Computed values

At the r2SCAN+D4 level, ordered In0.5Ga0.5N (space group P3m1) shows a calculated band gap of 0.70 eV. Experiment gives In0.5Ga0.5N (alloy, wurtzite, P63mc) a band gap of 1.75 eV (film, 295 K, optical absorption).

At the RPBE level, the (110) CoMnTi2 surface (space group P4/mmm) (8.4 Å thick) shows a workfunction of 3.72 eV.

According to BLYP, the (100) GaNbO4 surface (space group I-4m2) (3.8 Å thick) has an E_vac − E_CBM of 3.73 eV.

According to DFT-LDA, CuO3Si (space group Pmma) (remark: not the ground state) has a magnetization M of 0.20 Bohr magnetons per atom.

At the r²SCAN level, B substituting for C in Na2CO3 (space group C2/m) (25% B) shows a lattice constant a of 8.846 Å, a b-axis length of 5.325 Å, a c-axis length of 5.946 Å, an average distance from the impurity site to the 3 nearest atoms of 1.354 Å and a volume change per atom of 1.141 %.

According to GGA-PBEsol, the (111) Au surface (space group Fm-3m) (7.1 Å thick) has a surface energy γ of 0.96 J/m². Experiment gives Au (fcc, Fm-3m) a mean surface energy of 1.4 J/m² (solid surface tension).

According to GGA-PBE, the (11-20) surface of CdZn3S2Se2 (space group P3m1) (4.0 Å film) has a calculated direct gap Eg,dir of 2.497 eV.

At the GGA-PBEsol level, RuNiSi2 (space group P4/mmm) shows a lattice constant a of 2.908 Å and a c-axis length of 5.519 Å.

According to r²SCAN, a sheet of ordered W0.5Mo0.5Se2 (space group C2/m) (3L) has a valence band maximum below the vacuum level of 5.15 eV.

According to GGA-PBE, the (001) AlBiCo2 surface (space group P2_1) (5.0 Å thick) has a workfunction of 4.05 eV.

According to rev-vdW-DF2, a sheet of GeSb2Se4 (space group R3m) (1-layer slab) has a cleaving energy of 0.38 J/m².

According to DFT-LDA, LiMgCo12P8 (space group P-6m2) has a DOS within ~0.4 eV of EF of 0.586 states/eV per atom.

According to GGA-PBEsol, the (11-20) Ba2N surface (space group R-3m) (11.8 Å thick) has a surface energy γ of 0.28 J/m².

At the GGA-PBE level, Hf2O12Pb4SnTi (space group Imm2) shows an atomic volume of 14.2 Å^3/atom.

According to GGA-PBE, SnSi2 (space group I41/amd) (remark: doubtful: it includes the strain energy of another functional's geometry) has a ΔEf of 0.17 eV atom⁻¹.

According to PBE+D3(BJ), a sheet of HfPtSe3Te (space group Pm) (1-layer slab) has a cleaving energy of 0.49 J/m².

At the PET-MAD-S 1.6+D3(BJ) (machine-learned potential) level, Te substituting for S in WSeS (space group P-6m2) (1 in 8) shows a substitution energy of 1.38 eV.

According to GGA-PBE, the (010) ordered GeS0.2Te0.8 surface (space group Cm) (8.2 Å thick) has an E_vac − E_CBM of 4.01 eV.

According to PET-OMat-S+D3(BJ) (machine-learned potential), a sheet of CdI2-type Se2Sn (2L) has a cleaving energy of 0.39 J/m².

At the GGA-PBEsol level, Ni2GaSb (space group Pmn21) shows a DOS within ~0.2 eV of EF of 0.314 states/eV per atom.

At the revPBE level, Nb2CN (space group P4/mmm) shows an atomic volume of 11.2 Å^3/atom.

At the GGA-PBEsol level, Al (space group Fm-3m) shows a DOS within ~0.4 eV of EF of 0.406 states/eV per atom.

At the GGA-PBEsol level, the (11-20) surface of ScInAlN3 (space group P3m1) (9.4 Å film) shows a mean nearest-neighbour (NN) spacing of 2.053 Å, a slab thickness between the outermost nuclei of 8.059 Å and a minimum atomic pair distance r_min of 1.889 Å.

According to HSE06@PBE, the (010) surface of Ge2SiN4 (space group P21/m) (4.6 Å film) has a calculated band gap of 1.59 eV.

At the GGA-PBE level, the (11-20) surface of Ga3AlAs3Sb (space group P3m1) (10.3 Å film) shows a valence band maximum below the vacuum level of 4.91 eV.

According to DFT-LDA, Zr substituting for Hf in C15 HfZn2 (space group Fd-3m) (1 in 8) (remark: doubtful: it includes the strain energy of another functional's geometry) has a substitution energy of -0.15 eV.

According to PET-OMat-S (machine-learned potential), InGaAlN3 (space group Cm) has an elastic Debye temperature θD of 573.7 K.

According to HSE, GeN2OSi (space group Cm) has a calculated widest gap in the density of states around EF of 5.211 eV and a calculated E_LUMO − E_HOMO of 5.211 eV.

According to GGA-PBEsol, the neutral V(N) defect (next to 2 Hf and 4 Ti) in HfNTi (space group Cmmm) (supercell of 24 atoms) has a mean outward displacement of first-shell atoms from the defect site of 0.043 Å and a max. displacement of host atoms of 0.090 Å.

According to GGA-PBE, the neutral V(O) defect (site 5 of 5) in AlBa3NbO7 (space group I4mm) (24-atom supercell, referenced to the pure elements) (remark: doubtful: it includes the strain energy of another functional's geometry) has an E_form of 5.53 eV.

According to PET-OMat-S (machine-learned potential), PtAuSn8 (space group C222) has a Hill-averaged shear modulus GH of 16.57 GPa and an E_Hill of 44.80 GPa.

At the r2SCAN+D3(BJ) level, CuAu-I-type GaSb0.5As0.5 (remark: doubtful: so small a gap may close between the k-points) shows a calculated band gap of 0.05 eV. Measurements on GaSb0.5As0.5 (alloy, F-43m) find a band gap of 0.81 eV.